Calculated properties

compound  symmetry  system  functional  remark  result  measured
Ta5Rh4Pd  P4/mmm  (110) surface, 8.0 Å film  PBEsol  -  E$_{surf}$ 2.85 J/m2  -
rhombohedral CoAg$_{2}$Cu  R3m  (11$\bar{2}$0) slab, 6.8 Å thick film  PBEsol  -  vacuum work function 4.38 eV  -
monoclinic Hg$_{2}$MgZn$_{7}$Se$_{2}$Te$_{8}$  Cm  -  PET-OMat-S (machine-learned potential)  -  V/N 30.1 A^3/atom  -
trigonal InGa$_{5}$AsSb$_{5}$  P3m1  neutral antisite Sb on the Ga sublattice (site 5 of 5), 36-atom supercell  optB88-vdW  doubtful  net spin magnetisation per cell 0.445 μ_B; maximum local spin moment 0.040 μ_B  -
orthorhombic Mg$_{4}$Sn$_{3}$  Immm  (100) slab, 4.9 Å thick film  PBEsol  -  theoretical band gap 0.00 eV  -
tetragonal VSiSb  P4/nmm  (100) slab, 3.5 Å thick film  LDA  doubtful: it includes the strain energy of another functional's geometry  E$_{surf}$ 1.83 J/m2  -
monoclinic W$_{5}$Al  C2/m  -  OFR2  -  V/N 15.6 A^3/atom  -
monoclinic Rh$_{2}$CuAl$_{3}$  P2/m  -  HISS  doubtful: the cells may differ in a second way, such as a distortion that only some of them made, so their differences needn't come from the stated change  mean density of states in a window of roughly ±0.4 eV centred on E$_{F}$ 0.293 states/eV per atom  -
In2CdGa5Se6S2  R3m  close pair  SCAN+rVV10  doubtful: it includes the strain energy of another functional's geometry  energy change ΔE on forming the pair from isolated defects -0.548 eV  -
cubic Y$_{2}$ZnAl  Fm$\bar{3}$m  -  r²SCAN+D3(BJ)-ATM+SOC  -  E$_{f}$ -0.45 eV/atom  -
monoclinic RhBr$_{3}$  C2/m  2D sheet, N = 2 layers  HSE06+D3  -  electron affinity χ 4.29 eV  -
tetragonal YRh$_{2}$As$_{2}$  P4/nmm  (100) slab, 4.2 Å thick film  PBEsol+DMFT  -  largest lasting magnetic moment of any d shell in the paramagnetic regime 0.113 μ_B; maximum instantaneous local moment of a d shell 1.213 μ_B; quasiparticle mass enhancement 1/Z 1.097  -
hexagonal Ga$_{3}$Bi  P6$_{3}$/mmc  -  r2SCAN  -  mean density of states in a window of roughly ±0.4 eV centred on E$_{F}$ 0.348 states/eV per atom  -
orthorhombic YAlC  Cmcm  (110) slab, 13.0 Å thick film  r2SCAN  -  theoretical band gap 0.00 eV  -
orthorhombic ZrCuSi  Pnma  (001) slab, 3.6 Å thick film  PBEsol  -  E$_{surf}$ 2.23 J/m2  -
tetragonal Y$_{2}$Cu$_{4}$GaAl$_{3}$  P$\bar{4}$m2  -  LDA  -  mean density of states in a window of roughly ±0.4 eV centred on E$_{F}$ 0.481 states/eV per atom  -
monoclinic Ba$_{6}$Cu$_{3}$Al$_{2}$Ga$_{19}$  P2  distant dopant pair  PBEsol  -  energy change ΔE on forming the pair from isolated defects 0.114 eV  -
LaIr2Ga2  I4/mmm  neutral Ga vacancy, 25-atom cell  r2SCAN  -  mean density of states in a window of roughly ±0.4 eV centred on E$_{F}$ 0.499 states/eV per atom  -
monoclinic SrTiVO$_{5}$  C2/c  Ba atom occupying a Sr lattice site, substituted fraction x = 1/4  AM05  -  net spin magnetisation per cell 3.996 μ_B  -
matlockite-type CeOCl  -  -  PBEsol+U  -  theoretical band gap 2.89 eV  band gap = 3.05 eV (optical)
rhombohedral Ca$_{4}$NiO$_{6}$  R$\bar{3}$c  -  PBEsol  -  B$_{0}$ 122 GPa  -
monoclinic CoFCl  P2$_{1}$/m  -  LDA+U  -  magnetic moment 1.00 Bohr magnetons per atom  -
hexagonal SrPt$_{3}$Ga$_{2}$  P6/mmm  -  HSE06  -  c$_{44}$ 62.53 GPa; Hill-averaged Poisson ratio 0.284; longitudinal wave velocity of the polycrystalline aggregate 4.350 km/s; transverse elastic wave velocity in the polycrystal 2.387 km/s; θ$_{D}$ from elastic constants 300.1 K  -
triclinic CaRhAl$_{11}$  P$\bar{1}$  neutral Al interstitial, 26-atom supercell  PBEsol  -  mean density of states in a window of roughly ±0.4 eV centred on E$_{F}$ 0.397 states/eV per atom  -